OsPAs [Pmn2_1] by PBE => V/N 16.2 A^3/atom
InGa6Sb7 [R3m], -1% [11-20] uniaxial strain by r2SCAN => V/N 29.6 A^3/atom
AuInS2 [P3m1] by LDA => V/N 23.5 A^3/atom
Ni [Fm-3m], spins ferromagnetic by PBEsol => V/N 10.4 A^3/atom [experiment: Ni (Fm-3m): volume = 10.94 Å³/atom (diffraction)]
NdSn2Pb [P4/mmm] by PET-OMat-S (machine-learned potential) => V/N 28.3 A^3/atom
cubic ScN by PW91 => V/N 11.5 A^3/atom [experiment: volume = 10.94 Å³/atom (diffraction)]
ZnAl2Se4 [Aem2] by PET-OMAD-S (machine-learned potential) => V/N 23.5 A^3/atom [experiment: ZnAl2Se4 (I-4): volume = 23.58 Å³/atom (diffraction)]
Ti3MoAl8 [Amm2], -0.75% [100] uniaxial strain by r2SCAN => V/N 15.4 A^3/atom
NbWTe4 [P-6m2] by optB88-vdW => V/N 28.1 A^3/atom
Sc2InN3 [I4/mmm], (001) plane strained biaxially by -0.5% by PBE => V/N 12.0 A^3/atom
ZrTi2PtSi4 [Pm], +1.5% [010] uniaxial strain by PBE => V/N 15.7 A^3/atom
Ga5In3N8 [P3m1] by r2SCAN+SOC => V/N 12.9 A^3/atom
ferroelectric orthorhombic ZrO2, (001) plane strained biaxially by +1% by r2SCAN => V/N 11.6 A^3/atom [experiment: unstrained ZrO2 (Pca21): volume = 11.28 Å³/atom (diffraction)]
In5GaP6 [P-4m2], -1% [001] uniaxial strain by PBEsol => V/N 24.3 A^3/atom
β-Ti by r2SCAN => V/N 17.2 A^3/atom [experiment: volume = 17.68 Å³/atom (298 K, diffraction)]
InGaNSb [P3m1] by PBEsol => V/N 21.4 A^3/atom
14H-SiC by PBEsol => V/N 10.3 A^3/atom [experiment: volume = 10.35 Å³/atom (diffraction)]
MnGe [P213], -1.5% biaxial strain in the (001) plane by MACE-MPA-0 (machine-learned potential) => V/N 13.2 A^3/atom
Cd3HgTe4 [P-43m] by Stillinger-Weber (force field) => V/N 33.9 A^3/atom
Ba2PTaO6 [P4/mmm] by PBE => V/N 14.0 A^3/atom
Ba3ZrHf2O9 [P-3m1] by PBE => V/N 15.0 A^3/atom
CdHg2Zn3Se6 [Cm] by SevenNet-l3i5+D3(BJ) (machine-learned potential) => V/N 25.9 A^3/atom
TiSiO4 [P2/c], at 16 GPa by PBEsol => V/N 9.2 A^3/atom
WCrO4 [P-42_1m], (110) plane strained biaxially by -1.5% by PET-OMat-S (machine-learned potential) (remark: doubtful: it relaxed to a cell whose proportions differ from the given one's by over 8%) => V/N 11.0 A^3/atom